| crystal | space group | system | method | atomic volume [Å^3/atom] | observed |
|---|---|---|---|---|---|
| GdRhTe | Pnma, No. 62 | - | r2SCAN meta-GGA | 21.9 | - |
| Ba2LuSbO6 | Fm-3m | - | r2SCAN meta-GGA | 14.6 | - |
| Ti6ON5 | C2/m, No. 12 | - | r2SCAN+rVV10 | 9.5 | - |
| Ti5Si | R32, No. 155 | - | r2SCAN meta-GGA | 16.2 | - |
| Pb7Ni8AlI8O48 | P1, No. 1 | - | HSE06 hybrid DFT | 13.2 | - |
| NiHfF6 | Fm-3m, No. 225 | - | HSE06 hybrid DFT | 16.1 | - |
| LiSrAgSiS4 | I-4 | - | r2SCAN meta-GGA | 21.2 | - |
| Ga2GeSiSb2 | P3m1, No. 156 | - | r2SCAN+rVV10 | 26.0 | - |
| Bi7V8ReO32 | P1, No. 1 | - | r2SCAN meta-GGA | 13.4 | - |
| YCu6Al6 | Immm, No. 71 | - | r2SCAN meta-GGA | 14.3 | - |
| MgHgSn2(SO4)6 | R3, No. 146 | - | r2SCANh | 13.7 | - |
| LaVO3 | Pnma, No. 62 | - | r2SCAN meta-GGA | 12.0 | volume = 12.08 Å³/atom (diffraction) |
| Ti15Sn8GeO48 | C2, No. 5 | - | r2SCANh | 10.6 | - |
| Sm2PdO4 | Cmce, No. 64 | - | r2SCAN meta-GGA | 13.9 | - |
| SrIn2As2 | P63/mmc, No. 194 | - | r2SCANh | 28.3 | - |
| stannite-type Cu2HgGeTe4 | - | - | HSE06 hybrid DFT | 28.8 | - |
| Ca2ZnWO6 | P21/c | - | r2SCAN meta-GGA | 11.6 | - |
| Ca12BiFe4Al3Zr8Si4O48 | C2, No. 5 | - | r2SCAN+U | 12.6 | - |
| TiRh2Cu | Fm-3m, No. 225 | - | r2SCAN+rVV10 | 13.4 | - |
| Mg3Au2Zn | Cmmm, No. 65 | - | r2SCAN meta-GGA | 17.4 | - |
| TiTaMo | C2/m, No. 12 | - | r2SCAN meta-GGA | 16.7 | - |
| Y7Pd2Te2 | Imm2 | - | r2SCAN+rVV10 | 27.3 | - |
| RuIr2Si2 | P-3m1, No. 164 | - | r2SCAN meta-GGA | 14.0 | - |
| Ba8BiRh7F40 | P-1, No. 2 | - | r2SCAN meta-GGA | 15.9 | - |
| TaSb3O8 | Pc, No. 7 | - | r2SCAN meta-GGA | 13.3 | - |
| YBi3Si6O18 | P3, No. 143 | - | r2SCANh | 13.5 | - |
| Ho5PdSb2 | Pnma, No. 62 | - | r2SCAN+rVV10 | 26.1 | - |
| Sc2PtGe | Amm2, No. 38 | - | r2SCAN meta-GGA | 18.9 | - |
| Mn7GaN2 | P4/mmm | - | r2SCAN meta-GGA | 12.5 | - |
| Tl7AuTi8W8O40F8 | Cm, No. 8 | nonmagnetic calculation | r2SCANh | 15.0 | - |
| Ca3Au4In7 | C2/m, No. 12 | - | r2SCAN meta-GGA | 23.6 | - |
| Na6TlI8 | Fm-3m | - | r2SCAN+rVV10 | 34.4 | - |